DFT (r2SCAN) predicts that neutral interstitial molybdenum in Sr4MoAlO8 (Cmmm) (simulation box of 28 atoms) has a displacement d_max of the most displaced host atom of 0.650 Å.

r²SCAN+rVV10 predicts that iron at the platinum position (site 2 of 2) in Pt3AuZn4 (P4/mmm) (1-in-12 replacement) (remark: doubtful: it includes the strain energy of another functional's geometry) has a substitution energy E_sub of 1.64 eV.

BEEF-vdW gives antimony at the magnesium position in Mg2CdHgSe4 (I-42m) (25% Sb doping) a calculated energy gap between occupied and unoccupied states of 0.000 eV.

r²SCAN+SOC gives Ru5Pt4 (I4/mmm) (remark: doubtful: it includes the strain energy of another functional's geometry) a ΔEf of -0.01 eV/atom.

DFT (PBEsol) predicts that W substituting for Hf (next to 2 C and 1 N) in Hf4CN (Cmmm) (1 in 16) has a substitution energy E_sub of 0.93 eV.

MACE-MPA-0 (machine-learned potential) gives Sr3RuSb2O6 (P-3m1) a volume per atom of 16.2 Å3/atom.

DFT (r2SCAN) gives zirconium at the gold position in A15 Nb3Au (12.5% Zr doping) a cell length a of 5.236 Å, an average distance from the dopant site to its 12 nearest neighbors of 2.953 Å and a relative change in volume per atom of 1.112 %.

DFT (r2SCAN) predicts that aluminum at the chromium position in CaLa2CrO6 (R-3) (1-in-4 replacement) (remark: doubtful: the cells may differ in a second way, such as a distortion that only some of them made, so their differences needn't come from the stated change) has a D(E) averaged from about 0.4 eV below to about 0.4 eV above EF of 0.191 states/eV per atom.

DFT (r2SCAN) predicts that a neutral molybdenum-on-tungsten antisite defect in ordered W0.5Mo0.5Rh (I4/mmm) (32-atom simulation cell, with respect to the elemental phases) has an energy of formation of -0.04 eV.

DFT (PBEsol) predicts that Se substituting for I in CsGeBrI2 (P1) (1 in 14) has a calculated largest energy gap near the Fermi level of 0.452 eV and a calculated energy gap between occupied and unoccupied states of 0.000 eV.

DFT (r2SCAN) predicts that the (010) facet of Fe5Zn (Cmmm) (17.8 Å slab) has a WF of 4.76 eV.

DFT-LDA gives a neutral Ga-on-Cr antisite in CrGaAl2 (I4/mmm) (32-atom cell) a D(E) averaged from about 0.4 eV below to about 0.4 eV above EF of 0.397 states/eV per atom, an electron spin polarization in an energy window around EF of 3.72 %, a total spin magnetic moment of the cell of 3.151 μ_B and a maximum local spin moment of 2.364 μ_B.

hybrid DFT (HSE06) gives a (110)-oriented slab of TaPt5 (slab thickness ca. 14 Å, Miller indices {311} in the underlying cubic lattice, Rh substitution at the outermost Pt positions) a D(E) averaged from about 0.2 eV below to about 0.2 eV above EF of 0.535 states/eV per atom.

DFT (PBEsol) predicts that Mn6CoNiP8 (Cm) has a ΔEf of -0.74 eV/atom.

DFT (r2SCAN) predicts that a neutral vacancy on the barium sublattice in cubic double perovskite Ba2ZnReO6 (simulation box of 40 atoms) has a mean radial shift ⟨Δr⟩ of the defect's first neighbours (negative if inward) of 0.052 Å and a displacement d_max of the most displaced host atom of 0.079 Å.

DFT (r2SCAN) gives the (101) surface of Y2Au2Sn (P42/mnm) (10.7 Å film) a calculated electronic band gap of 0.00 eV.

r²SCAN+rVV10 predicts that a neutral silver-on-palladium antisite defect in SrPdAg4 (F-43m) (24-atom simulation cell, with respect to the elemental phases) has an energy of formation of 0.06 eV.

hybrid DFT (HSE06) predicts that the (110) facet of IrNiSi (F-43m) (15.4 Å slab) has a D(E) averaged from about 0.2 eV below to about 0.2 eV above EF of 0.388 states/eV per atom.

Measurements on bulk GeS0.5Se0.5 (alloy, Pnma) find a band gap of 1.28 eV (optical absorption). DFT-LDA predicts that a 2D sheet of ordered GeS0.5Se0.5 (P21/c) (2-layer) has a calculated electronic band gap of 1.18 eV.

DFT (r2SCAN) gives Nb substituting for Ti in HfZrTiNi4As4 (Pm) (1 in 4) a cell length a of 6.288 Å, a lattice constant b of 3.768 Å, a lattice parameter c of 7.170 Å, an average distance from the dopant site to its 5 nearest neighbors of 2.619 Å and a relative change in volume per atom of 0.281 %.

MACE-MPA-0 (machine-learned potential) gives Ta5Mo2 (I4/mmm) an elastic tensor component C44 of 42.32 GPa, an isotropic Poisson ratio (VRH) of 0.386, a speed of sound (longitudinal, polycrystalline) of 4.574 km/s, an isotropic aggregate VS of 1.974 km/s and a Debye characteristic temperature from elastic data of 255.9 K.

PET-OMAD-S (machine-learned potential) predicts that a neutral Sc vacancy (site 1 of 3) in Sc5S7 (C2/m) (36-atom cell, Sc-rich) has an energy of formation of 4.22 eV.

SCAN+rVV10 gives Na substituting for Sr in Sr2RuAlO6 (Fm-3m) (1 in 8) (remark: not the ground state) a total spin magnetic moment of the cell of 11 μ_B and a maximum local spin moment of 1.783 μ_B.

mBEEF predicts that Ba substituting for La (next to 2 Si and 4 Te) in La5SiTe4 (I4/m) (1 in 20) (remark: doubtful: it includes the strain energy of another functional's geometry) has a substitution energy E_sub of 0.15 eV.

r²SCAN+SOC predicts that Na substituting for W in WAl5 (P6322) (1 in 8) has a D(E) averaged from about 0.4 eV below to about 0.4 eV above EF of 0.240 states/eV per atom.

hybrid DFT (HSE06) gives scandium at the zinc position in chalcopyrite ZnSnAs2 (1-in-8 replacement) a substitution energy E_sub of -0.21 eV.

In experiments on undoped MoO3 (Pnma), the band gap is 2.9 eV. hybrid DFT (HSE06) gives Ru substituting for Mo in MoO3-II (P21/m) (1 in 8) a calculated largest energy gap near the Fermi level of 2.155 eV, a calculated energy gap between occupied and unoccupied states of 2.155 eV, a total spin magnetic moment of the cell of 2 μ_B and a maximum local spin moment of 0.796 μ_B.

DFT-LDA predicts that a (10-10)-oriented slab of Ba2TiMnSe6 (with a thickness of about 12 Å) (remark: not the ground state) has a net magnetization of 0.28 Bohr magnetons per atom.

rev-vdW-DF2 gives the (110) facet of In2GeSTe2 (I4mm) (11.8 Å slab) (remark: doubtful: it includes the strain energy of another functional's geometry) a surface energy γ of 0.29 J/m².

EV93 predicts that neutral fluorine in an interstitial position in B2PSb (R3m) (simulation box of 32 atoms) (remark: doubtful: the moment doesn't fit the electron count, so bands are partly filled on this k-mesh) has a total spin magnetic moment of the cell of 0.777 μ_B and a maximum local spin moment of 0.125 μ_B.

r²SCAN+SOC gives the (101) facet of MgZr2Ir3 (P4/mmm) (12.4 Å slab) a surface energy γ of 2.34 J/m².

DFT (r2SCAN) predicts that the (110) facet of Ca5Mg4Y (P4/mmm) (8.2 Å slab) has an average distance from each atom to its closest neighbor of 3.348 Å, a slab thickness between the outermost nuclei of 5.611 Å and a closest atom–atom distance of 3.222 Å.